DFT (r2SCAN) gives NiIrSi (Pnma) a mass per unit volume of 12.69 g/cm³, an E<sub>hull</sub> (compound itself excluded from the hull) of 44 meV atom⁻¹, a cohesive energy of 6.02 eV/atom and an electronic DOS g(E<sub>F</sub>) of 0.66 per eV per atom. DFT (r2SCAN) gives CuCdAlS3 (C2221) a B<sub>0</sub> of 76 GPa. DFT (r2SCAN) gives BaSc2Si3O10 (P21/m) an elastic shear modulus of 58 GPa and a tensile modulus of 150 GPa. r2SCAN+rVV10 predicts that ZnInSbSe (R3m) has an enthalpy of formation of -0.4 eV/atom. DFT (r2SCAN) predicts that CaMg<sub>2</sub>N<sub>2</sub> (P-3m1) has a mass per unit volume of 2.96 g/cm³, an E<sub>hull</sub> (compound itself excluded from the hull) of -48 meV atom⁻¹ and a cohesive energy of 4.00 eV/atom. hybrid DFT (HSE06) gives weberite-type Gd<sub>3</sub>NbO<sub>7</sub> (Cmcm) a computed minimum vertical gap between the valence and conduction bands of 4.55 eV. DFT (r2SCAN) predicts that Hg<sub>2</sub>ZnS<sub>3</sub> (310) (Cmc2<sub>1</sub>) has a surface energy of 0.3 J/m2. DFT (r2SCAN) predicts that Ta<sub>4</sub>Fe<sub>4</sub>Si<sub>7</sub> (301) (I4/mmm) has a work function of 4.6 eV. r2SCAN+rVV10 gives AgBiSBr<sub>2</sub> (Cmcm) a mass per unit volume of 6.54 g/cm³, an E<sub>hull</sub> (compound itself excluded from the hull) of -3 meV atom⁻¹ and a cohesive energy of 2.92 eV/atom. DFT (r2SCAN) gives MgBeTe<sub>2</sub> (I-42d) a B<sub>0</sub> of 47 GPa. DFT (r2SCAN) predicts that delta-YH<sub>2</sub> (Fm-3m) has a B<sub>0</sub> of 85 GPa. When YH2 (Fm-3m) is measured, the bulk modulus is 86.4 GPa. DFT (r2SCAN) gives Ta<sub>2</sub>CoB<sub>2</sub> (100) (P4/mbm) a surface energy of 3.4 J/m2. DFT (r2SCAN) predicts that NiPdSi2 (Pmc21) has a mass per unit volume of 6.88 g/cm³, an E<sub>hull</sub> (compound itself excluded from the hull) of 31 meV atom⁻¹ and an electronic DOS g(E<sub>F</sub>) of 0.25 per eV per atom. PBEsol+DMFT at 600 K with a fixed double counting, paramagnetic gives Co<sub>2</sub>MnGe (Fm-3m) a PM-state E<sub>gap</sub> (DMFT) of 0.0 eV, a largest instantaneous local magnetic moment along one axis from DMFT of 3.58 Bohr magnetons and a largest screened local moment along one axis from paramagnetic DMFT of 3.40 Bohr magnetons. Measurements on it find a band gap of 0 eV (L21 Heusler, metallic, no gap). DFT (r2SCAN) predicts that Ba<sub>2</sub>Ti<sub>5</sub>O<sub>9</sub> (P4/mmm) (remark: the magnetic order is undecided) has a maximum local magnetic moment of 0.35 Bohr magnetons, a net magnetization of 0.02 T, an absolute DOS spin polarization at E<sub>F</sub> of 37 % and an energy by which FM order is favored over the best competing order of -4 meV per magnetic atom. DFT (r2SCAN) predicts that Li<sub>4</sub>Ca<sub>2</sub>MgSi<sub>2</sub>N<sub>6</sub> (C2/m) has a mass per unit volume of 2.82 g/cm³, an E<sub>hull</sub> (compound itself excluded from the hull) of -12 meV atom⁻¹ and a cohesive energy of 4.49 eV/atom. DFT (r2SCAN) predicts that FeCoSi (100) (Pnma) has a surface energy of 1.7 J/m2. r2SCAN+D4 predicts that P (111) (C2/m) has a surface energy of 0.1 J/m2. DFT (r2SCAN) predicts that InAsO<sub>3</sub> (R3m) has a magnetization M of 0.0 Bohr magnetons per atom. DFT (r2SCAN) predicts that Ba<sub>3</sub>SrSn<sub>2</sub>O<sub>6</sub> (P-3m1) has a magnetization M of 0.0 Bohr magnetons per atom. DFT (r2SCAN) predicts that Co<sub>13</sub>Ir<sub>2</sub> (P-1) has a magnetization M of 1.8 Bohr magnetons per atom. r2SCAN+U with independent particles and HSE06's gap, at 589 nm predicts that Sr<sub>2</sub>CeO<sub>4</sub> (Pbam) (gap: HSE06, wavelength: 589, thickness: 500) has a real part of the refractive index at 589 nm (provided the direct gap exceeds the photon energy) of 1.98 and a birefringence Δn at 589 nm for a photon energy below the direct gap of 0.052. DFT (r2SCAN) predicts that Cd<sub>2</sub>MnTe<sub>3</sub> (P3m1) has a mass per unit volume of 5.40 g/cm³, an E<sub>hull</sub> (compound itself excluded from the hull) of 12 meV atom⁻¹ and a cohesive energy of 2.60 eV/atom. DFT (r2SCAN) gives Fe<sub>2</sub>Ni<sub>5</sub>Al (P4/mmm) a maximum local magnetic moment of 3.04 Bohr magnetons, a net magnetization of 1.07 T, an absolute DOS spin polarization at E<sub>F</sub> of 53 % and an energy by which FM order is favored over the best competing order of 18 meV per magnetic atom. DFT (r2SCAN) predicts that CaNi<sub>3</sub>Zn<sub>2</sub> (Cmmm) has a highest Γ-point phonon frequency without LO–TO splitting of 288 cm-1. DFT (r2SCAN) gives Mg(BF<sub>4</sub>)F (C2/c) an elastic shear modulus of 25 GPa and a tensile modulus of 60 GPa. hybrid DFT (HSE06) predicts that Y<sub>2</sub>OS<sub>2</sub> (C2/m) has a computed minimum vertical gap between the valence and conduction bands of 3.39 eV. DFT (r2SCAN) gives Mn<sub>3</sub>Ga<sub>2</sub>Al (100) (Cmmm) a work function of 4.5 eV. DFT (r2SCAN) gives Mn<sub>2</sub>CoGa (Fm-3m) a magnetization M of 2.1 Bohr magnetons per atom. In experiments on Mn2CoGa (F-43m), the saturation moment per atom is 0.495 μB (polycrystal, 5 K, SQUID). DFT (r2SCAN) gives LiAl<sub>3</sub>P<sub>2</sub>Se<sub>2</sub> (001) (P-4m2) an IP of 4.1 eV. revTPSS predicts that Fe<sub>3</sub>B<sub>2</sub> (P4/mbm) (remark: the magnetic order is undecided) has a magnetization M of 1.2 Bohr magnetons per atom. r2SCAN+rVV10 gives Sc<sub>2</sub>SnN (10-11) (P6<sub>3</sub>/mmc) a surface energy of 1.6 J/m2.